r²SCAN run on CaGe2O5 (C2/c) finished: V/N = 11.0 A^3/atom; vs observed: CaGe2O5 (P1): volume = 11.28 Å³/atom (diffraction)
HSE06 run on HgBi2O4 (P21/c) finished: computed minimum direct band gap = 3.28 eV
r2SCAN+rVV10 run on Mg3Te4 (R-3m) finished: theoretical density = 5.10 g cm⁻³, cohesive energy per atom = 2.88 eV per atom, total density of states (TDOS) at EF = 0.695 per eV per atom
HSE06 run on HgP2 (P63/mmc) finished: computed energy band gap = 0.41 eV
r²SCAN run on ScAlO3 (R3c), neutral Sc vacancy finished: change in total cell magnetization due to one vacancy = 3 μ_B
r2SCAN+rVV10 run on BiSn2Sr (R-3m) finished: computed energy band gap = 0.00 eV
r²SCAN run on ordered K1.75Li0.25Pb2O3 (R3), (11-20) slab finished: E_surf = 0.47 J/m^2
PBE0 run on Nb12Sn7O44 (P-1) finished: V/N = 12.2 A^3/atom
r²SCAN run on GaAl3O6 (R3) finished: ΔHf = -3.00 eV per atom
HSE06+D3 run on In2CaTe2Se2 (R-3m) finished: computed energy band gap = 1.75 eV
r²SCAN run on Hg3Rh8Sc6 (P4/mmm) finished: magnetic moment per atom = 0.00 μ_B/atom
r2SCAN+U run on copper pyroarsenate (Cu2As2O7) (C2/c) finished: largest local moment = 0.75 μ_B, magnetisation μ0M = 0.00 T, energy advantage of parallel spin alignment over the best alternative arrangement = -16 meV per magnetic atom
r²SCAN run on In2Si2O7 (C2/m), interstitial H finished: relaxation volume Ω_rel of an interstitial hydrogen atom = 11.3 Å3, change in total magnetization of the cell upon insertion of one H atom = 0.00 μ_B
r²SCAN run on Hf11PdO24 (P1), (2 0 1) slab (remark: may be polar) finished: E_surf = 1.45 J/m^2
r²SCAN run on OsK2F6 (P-3m1) finished: ΔHf = -2.52 eV per atom
r2SCAN+U run on Ba11BiCu6W6O36 (P1) finished: modulus of rigidity (G) = 54 GPa, Young's modulus = 139 GPa